Computed values

Formula; Space group; Case; Theory; Remark; Theoretical Eg [eV]; measured
CSi5N8; I-4, no. 82; -1.5% uniaxial strain along [001], other dimensions held; GFN1-xTB (tight binding); -; 2.9; -
GeSi2N4; P2_1/m, no. 11; -; DFT (PBEsol); -; 3.6; -
IrCo3Si4; R3; -1% uniaxial strain along [0001]; r2SCANh; -; 0.0; -
TiNb5W2C4; Pm, no. 6; +1.6% uniaxial strain along [001]; AM05; -; 0.0; -
Ta2NbV3N6; P-6; +2% biaxial strain in the (0001) plane; DFT (PBEsol); -; 0.0; -
In3GaSe3S; -; atomically thin sheet, -2.4% biaxial strain in its plane; HSE06@PBE; -; 2.6; -
MgGeN2; P3m1, no. 156; -; DFT (PBE); doubtful: the gap is so narrow that the bands may be crossed or inverted; 0.0; MgGeN2 (Pna21): band gap 4.28 eV (film, optical transmittance)
Pd2InP; Pmn2_1, no. 31; -; DFT (PBEsol); -; 0.0; -
W2Nb2Si3Ge; Pmm2, no. 25; -; DFT (PBEsol); -; 0.0; -
InAl3P2As2; I2_12_12_1, no. 24; -; HSE06@PBE; -; 2.0; -
MgZnTe2; P-4m2, no. 115; -; DFT (PBEsol); -; 1.5; -
Pb2AlNbO6; P4/mmm, no. 123; -1% biaxial strain in the (100) plane; DFT (PBE); -; 0.8; -
PdSeO4; C2/c; -; HSE06@PBE; -; 3.1; -
PtCoO2; R-3m, no. 166; -2.25% biaxial strain in the (0001) plane; optB88-vdW; -; 0.0; unstrained PtCoO2 (delafossite 3R, R-3m): band gap 0 eV (metallic, no gap)
TaWMoP3; P3m1, no. 156; +1.5% uniaxial strain along [0001]; DFT (PBEsol); -; 0.0; -
Mo2SSe2Te; Pm, no. 6; -1% uniaxial strain along [010]; DFT (LDA); -; 0.6; -
CdZnWO4; Pmc2_1, no. 26; -; DFT (PBEsol); -; 0.0; -
rock-salt MgSe; Fm-3m; -; DFT (r2SCAN); -; 2.5; MgSe (zinc blende, F-43m): band gap 4.05 eV (300 K)
In2Ga2SbAs3; Pm, no. 6; -; SCAN; -; 0.0; -
Sr2HfPbO6; Fm-3m, no. 225; at 3 GPa; HSE06@PBE; -; 4.5; -
LuTaO4; Cmmm; -; HSE06@PBE; -; 4.6; -
MgInGaSnN4; Pm, no. 6; -; PBE0; -; 2.4; -
TiSeTe; P3m1, no. 156; -; DFT (r2SCAN); -; 0.0; -
GeSe; P6_3mc, no. 186; -; rev-vdW-DF2; -; 0.8; GeSe (orthorhombic, Pnma): band gap 1.1 eV (indirect)
WSeTe; P-6m2; -; DFT (PBE); -; 0.6; -
Mg3HgSTe3; Pmm2; -0.5% uniaxial strain along [100]; DFT (PBEsol); -; 1.1; -
2H-SiC; P63mc; started as wurtzite; SCAN; -; 2.6; band gap 3.3 eV (2H)
Zn3SiO5; P4/nmm, no. 129; -; mBJ; -; 3.6; -
Al3GaO6; R3, no. 146; -; HSE06@PBE; -; 6.7; Al3GaO6 (alloy, R-3c): band gap 7.88 eV (film, XPS energy-loss onset)
ZrNbN2; P4/mmm, no. 123; -4.5% biaxial strain in the (001) plane; DFT (r2SCAN); -; 0.0; -
ZrSiO4; F-43m, no. 216; -; B3LYP; -; 6.7; ZrSiO4 (phase not stated): band gap 6.5 eV (approximate)
NaAgSe; P4/nmm, no. 129; -; DFT (PBE); doubtful: so small a gap may close between the k-points; 0.0; -